First-principles data

As measured, CaSe (Fm-3m) has a bulk modulus of 51 GPa (equation of state). According to r²SCAN, B1 CaSe has a bulk modulus K of 52 GPa.